Computed values

* RhSb3 (Im-3): r²SCAN+D4 formation energy per atom -0.44 eV per atom; vs measured: formation enthalpy -135.2 kJ/mol (powder, high-temperature direct synthesis calorimetry)
* HfAu2 (I4/mmm): RPBE lattice parameter a 3.607 Å, unit-cell edge length c 8.852 Å; vs measured: a = 3.52 Å (MoSi2 type)
* W18O49 (P2/m): r²SCAN+rVV10 formation energy per atom -2.32 eV per atom; vs measured: formation enthalpy -13800 kJ/mol (monoclinic)
* rock-salt YSb (Fm-3m): vdW-DF2 formation energy per atom -1.15 eV per atom; vs measured: formation enthalpy -53 kcal/mol (NaCl type)
* 3R-copper(I) chromite: r²SCAN+U, Reuss's bound, as under hydrostatic pressure bulk modulus B 161 GPa; vs measured: bulk modulus 156.7 GPa (powder, high-pressure X-ray diffraction)
* stannite Cu2ZnGeSe4 (I-42m): rev-vdW-DF2 lattice parameter a 5.619 Å, unit-cell edge length c 11.254 Å; vs measured: a = 5.606 Å (reported as stannite, Cu/Zn disorder likely, X-ray diffraction)
* manganese selenophosphate (R-3): PBE lattice parameter a 6.390 Å, unit-cell edge length c 22.892 Å; vs measured: a = 6.38, c = 20.023 Å (295 K, powder X-ray diffraction)
* rock-salt titanium(III) nitride (Fm-3m): optB86b-vdW elastic stiffness coefficient c33 626 GPa, elastic stiffness coefficient c44 167 GPa, elastic stiffness coefficient c66 167 GPa; vs measured: C44 163 GPa (cubic)
* defect chalcopyrite mercury gallium sulfide, at the r2SCAN geometry: an optimally tuned hybrid with spin-orbit coupling calculated E_g^dir 2.98 eV; vs measured: smallest direct gap 2.85 eV (single crystal, 300 K, approximate, onset of direct transitions, Schottky barrier photosensitivity spectrum)
* filled skutterudite CeFe4P12 (Im-3): optB88-vdW bulk modulus B 153 GPa; vs measured: bulk modulus 162 GPa (filled skutterudite, high-pressure X-ray diffraction)
* Ca1 O6 Sr2 W1 (P2_1/c): revPBE+D3 lattice parameter a 5.764 Å, lattice parameter b 5.890 Å, unit-cell edge length c 10.039 Å, lattice parameter β 125.19 deg; vs measured: a = 5.77, b = 5.854 Å (powder X-ray diffraction, on the paper's own axes)
* HoMnO3 (P63cm): revPBE+D3 (remark: 4f moments left out) Mn spin moment 3.06 μB; vs measured: ordered moment 3.5 μB (hexagonal YMnO3 type, for Mn, neutron diffraction)
* sulvanite Cu3VS4 (P-43m): r²SCAN-L volume per atom 19.6 Å3/atom; vs measured: volume 19.59 Å³/atom (diffraction)
* YCo3B2 (P6/mmm): revTPSS net spin moment 0.00 Bohr magnetons per atom
* C1b MnNiSb: r²SCAN+D3 formation energy per atom -0.39 eV per atom
* FeO (Fm-3m): PBE+D3 volume per atom 9.6 Å3/atom; vs measured: volume 10.12 Å³/atom (298 K, diffraction)
* ordered In0.5Al0.5P (I-42d): vdW-DF2 volume per atom 24.6 Å3/atom
* dithallium tritelluride (Cc): SCAN lattice parameter a 11.987 Å, lattice parameter b 6.756 Å, unit-cell edge length c 10.280 Å, lattice parameter β 121.58 deg
* Cd2 Sb2 Sr1 (P-3m1): SCAN calculated band gap 0.00 eV
* titanium(II) bromide (P-3m1): r²SCAN0 calculated E_g^dir 4.18 eV
* vacancy-ordered double perovskite Rb2TeBr6 (Fm-3m), on the r2SCAN+rVV10 structure: G0W0 from r²SCAN calculated band gap 3.35 eV; vs measured: band gap 2.19 eV (experimental optical value tabulated in a review)
* rock-salt lead monotelluride (Fm-3m): vdW-DF3-opt2 zone-center transverse-optic mode frequency ω_TO 40.3 1/cm; vs measured: zone-centre TO phonon 31 cm⁻¹ (NaCl structure)
* beta-magnesium molybdate (C2/m): vdW-DF-cx lattice parameter a 10.325 Å, lattice parameter b 9.317 Å, unit-cell edge length c 7.072 Å, lattice parameter β 107.06 deg
* double perovskite barium magnesium tungstate: r²SCANh volume per atom 13.3 Å3/atom; vs measured: volume 13.35 Å³/atom (diffraction)